| compound | symmetry | system | method | remark | result | lab value |
|---|---|---|---|---|---|---|
| trigonal YHf₂N₃ | P-3m1, no. 164 | neutral V_{N} defect | DFT-r2SCAN | - | vacancy-induced change in total magnetic moment 0.00 μ_B | - |
| Si4O7Te | P-3 | - | DFT-r2SCAN | - | ΔE vs. competing phases 54 meV atom⁻¹ | - |
| CaBe2Ge2-type TbIr₂Si₂ | - | (101) slab | DFT-r2SCAN | - | vacuum work function 3.7 eV | - |
| tetragonal Mg₂SiSb₂Te | I-4m2, no. 119 | - | r²SCAN+rVV10 | - | mean atomic volume 31 Å^3/atom | - |
| CsCl-type SrO | - | - | DFT-r2SCAN | - | net magnetization 0.0 μ_B/atom | - |
| monoclinic Li₄ScHf₂N₅ | P2₁/m, no. 11 | - | DFT-HSE06 | - | calculated Eg 2.0 eV | - |
| trigonal Zn₈Hf₉N₁₈ | P3m1, no. 156 | (20-21) slab | DFT-r2SCAN | - | E_surf 1.2 J m-2 | - |
| rhombohedral Zr₄O₄Se₃S | R3, no. 146 | - | DFT-HSE06 | - | calculated direct gap Eg^dir 3.68 eV; calculated energy gap including spin-orbit interaction 2.93 eV | - |
| rhombohedral La₂Ni₂S | R-3m, no. 166 | - | DFT-PBEsol | - | mass density 6.68 g/cm^3; ΔE vs. competing phases 69 meV atom⁻¹; N(EF) 0.93 per eV per atom | - |
| tetragonal Ba₄Ti₆CO₁₃ | I4/mmm, no. 139 | - | DFT-r2SCAN | - | mass density 5.69 g/cm^3; cohesive energy Ec 6.51 eV atom⁻¹; N(EF) 0.087 per eV per atom | - |
| monoclinic PtTeO₃ | C2/m, no. 12 | - | HSE06+D3 | - | calculated Eg 2.3 eV | - |
| trigonal Os₅Cu₂Zn₂H | P-3m1, no. 164 | - | DFT-r2SCAN | - | mass density 15.68 g/cm^3; ΔE vs. competing phases 74 meV atom⁻¹; cohesive energy Ec 5.34 eV atom⁻¹; N(EF) 0.41 per eV per atom | - |
| triclinic Ba₁₆Hf₈S₃₅ | P1, no. 1 | - | r²SCAN+rVV10 | - | ΔHf -2.1 eV atom⁻¹ | - |
| trigonal Cu₃In₃Pb₂Sn | P3m1, no. 156 | - | DFT-r2SCAN | - | mean atomic volume 22 Å^3/atom | - |
| monoclinic Mn₂Cr(BO₃)₃ | C2/c, no. 15 | - | DFT-HSE06 | - | calculated direct gap Eg^dir 2.28 eV; mass density 4.21 g/cm^3; ΔE vs. competing phases 17 meV atom⁻¹ | - |
| hP12-WB₂ | P6₃/mmc, no. 194 | - | DFT-r2SCAN | - | B0 337 GPa | bulk modulus = 349 GPa (powder, ultrasonic) |
| cubic Cr₂Al₃SiC | Fd-3m, no. 227 | - | DFT-PBEsol | - | net magnetization 0.0 μ_B/atom | - |
| orthorhombic Hf₂Cu₂Ga₃ | Cmcm, no. 63 | (001) slab | DFT-r2SCAN | - | E_surf 1.6 J m-2 | - |
| tetragonal ZnAlON | P4₁, no. 76 | - | DFT-r2SCAN | - | shear modulus of elasticity 65 GPa; Young's modulus 170 GPa | - |
| hexagonal BaGe₃ | P6₃/mmc, no. 194 | - | r²SCAN+rVV10 | - | B0 37 GPa | - |
| trigonal TmLu₃Al₈ | P3m1, no. 156 | - | DFT-r2SCAN | - | mean atomic volume 19 Å^3/atom | - |
| triclinic Cs₃VMo₂(SO₄)₆ | P-1, no. 2 | - | r²SCAN+U | - | B0 28 GPa | - |
| V2Mo2O11 | Cc | interstitial Cu | DFT-r2SCAN | may include the filling of a band | binding energy Eb of one inserted Cu atom 0.11 eV | - |
| Sr2YNbO6 | P21/c | - | DFT-PBEsol | - | net magnetization 0.0 μ_B/atom | - |